[GGA-PBEsol] Cr₄MnVO₈ [F4̄3m] (remark: not the ground state; doubtful): average nearest-neighbor distance around V (CN = 4) = 1.951 Å
[GGA-PBEsol] Si₂CGe [R3m], (112̄0) surface plane, 6.8 Å thick layer: average nearest-neighbor distance = 2.053 Å, height difference between the highest and lowest nuclei in the film = 6.857 Å, closest atom–atom distance = 1.795 Å
[GGA-PBEsol] Cs₂Rb₂Cl₃Br [Pmm2], neutral Rbᵢ, +0.8% biaxial strain in the (100) plane ({110} in the parent tetragonal cell), 32-atom supercell (remark: doubtful: the moment doesn't fit the electron count, so bands are partly filled on this k-mesh): net μ_spin per cell = 0.750 Bohr magnetons, maximum spin magnetic moment on a single atom = 0.031 Bohr magnetons
[PBE+D3] KAgBr₂ [P3̄m1], (101̄0) surface plane, 14.7 Å thick layer: ionization potential = 5.43 eV
[PET-OMAD-S+D3(BJ) (machine-learned potential)] Bi₂TaNbSe₈, isolated sheet (remark: doubtful: the cell and its end members may not have kept one structure): alloy formation energy referenced to the corresponding BiTaSe₄ and BiNbSe₄ sheets = -0.478 meV per atom
[r²SCAN] NaLiPtH₄ [I4̄m2] (remark: doubtful): hole effective mass (harmonic mean over directions) = 1.865 m0
[GGA-PBEsol] RbSrCO3F [P-6m2]: heat of formation = -2.49 eV atom⁻¹
[PET-OMat-S (machine-learned potential)] Mn [Fm3̄m], (001) surface plane, 14.0 Å thick layer: surface formation energy = 2.53 J m⁻²
[GGA-PBEsol] scheelite ThGeO₄, (001) surface plane, 8.6 Å thick layer: surface formation energy = 1.01 J m⁻²
[GGA-PBEsol] GaAs, slab cut parallel to the (110) plane, thickness: approx. 8 Å: CBM depth below vacuum = 4.04 eV
[PET-OMat-S (machine-learned potential)] ThAg₂ [P6/mmm], (112̄0) surface plane, 9.6 Å thick layer: surface formation energy = 1.09 J m⁻²
[GGA-PBEsol] InTiF₄ [P4̄3m]: maximum spin magnetic moment on a single atom = 0.638 Bohr magnetons
[GGA-PBEsol] MgY2NiCu [Cmmm]: DOS within ~0.4 eV of E_F = 0.778 states/eV per atom
[r²SCAN+rVV10] MgSnO₂ [Pm], Al_Mg (site 2 of 3), substituted fraction x = 1/6 (remark: doubtful): net μ_spin per cell = 0.500 Bohr magnetons, maximum spin magnetic moment on a single atom = 0.037 Bohr magnetons
[GGA-PBE] PdZnAl₄ [I422]: lattice parameter along the a axis = 6.237 Å, c lattice constant = 5.021 Å, density = 4.756 g/cm^3, average nearest-neighbor distance = 2.622 Å, closest atom–atom distance = 2.510 Å
[GLLB-SC] Li2TaNbO6 [R3]: computed band-gap energy = 6.05 eV
[PBE+D3] rutile SnO₂, (001) surface plane, 8.0 Å thick layer: ionization potential = 6.43 eV [measured: SnO2 (rutile, P42/mnm): ionisation energy 8.5 eV]
[PW91] CuAuSn, slab cut parallel to the (001) plane, thickness ≈ 13 Å, indexed as {001} in the underlying tetragonal cell, In substituted for the outermost Sn: work function Φ = 4.29 eV
[GGA-PBE] ZnSnO₃ [C2/m], (001) surface plane, 22.9 Å thick layer: surface formation energy = 0.77 J m⁻²
[GGA-PBEsol] CdAs2O6 [P-31m]: lattice parameter along the a axis = 4.898 Å, c lattice constant = 4.889 Å, density = 5.855 g/cm^3, average nearest-neighbor distance = 1.910 Å, closest atom–atom distance = 1.860 Å [measured: a = 4.827, c = 4.866 Å (293 K, diffraction)]
[SevenNet-0+D3(BJ) (machine-learned potential)] Al2O3 [R-3]: volume per atom = 9.0 A^3/atom [measured: Al2O3 (R-3c): volume 8.48 Å³/atom (diffraction)]
[r²SCAN] SrCu₂As₂ [I4/mmm]: volume per atom = 19.0 A^3/atom
[rigid-ion Morse (force field)] BaSrTiO₄ [I4mm]: polycrystalline shear modulus in the Voigt-Reuss-Hill approximation = 49.35 GPa, polycrystalline Young's modulus (Hill) = 128.3 GPa, C11 = 163.8 GPa, C12 = 76.08 GPa, C13 = 75.05 GPa, C33 = 181.5 GPa
[GGA-PBEsol] LiBC₅ [Amm2], neutral Va_C (site 3 of 3), 28-atom host supercell: DOS within ~0.4 eV of E_F = 0.113 states/eV per atom
[r²SCAN] B₄N₃P [R3̄m], isolated sheet, 2L: ionization potential = 6.24 eV
[rev-vdW-DF2] Na₂ReI₆ [R3̄], isolated sheet, 2L: average nearest-neighbor distance = 2.840 Å, vertical distance between the top and bottom atoms = 9.747 Å, average layer-to-layer distance = 6.480 Å
[HSE06@PBE] WMoS₂Se₂ [Cm], isolated sheet, 2L (remark: doubtful): CBM depth below vacuum = 3.49 eV
[GGA-PBE] CsCl-type CsI, (110) surface plane, 12.7 Å thick layer: CBM depth below vacuum = 1.42 eV [measured: CsI (Pm-3m): electron affinity 0.1 eV]
[GGA-PBEsol] Co [Fm-3m], (001) surface, 15.7 Å film: DOS within ~0.2 eV of E_F = 1.148 states/eV per atom, electron spin polarization in an energy window around E_F = -74.22 %, maximum spin magnetic moment on a single atom = 1.844 Bohr magnetons
[GGA-PBEsol] CdZn2S2Se [Imm2], (100) surface, 5.9 Å film: surface formation energy = 0.46 J m⁻²
[SevenNet-l3i5 (machine-learned potential)] MgCdZn₂O₄ [Pm]: heat of formation = -1.61 eV atom⁻¹
[PBE+D3(BJ)] Hf2ZrTiS8 [P2/m]: computed band-gap energy = 0.29 eV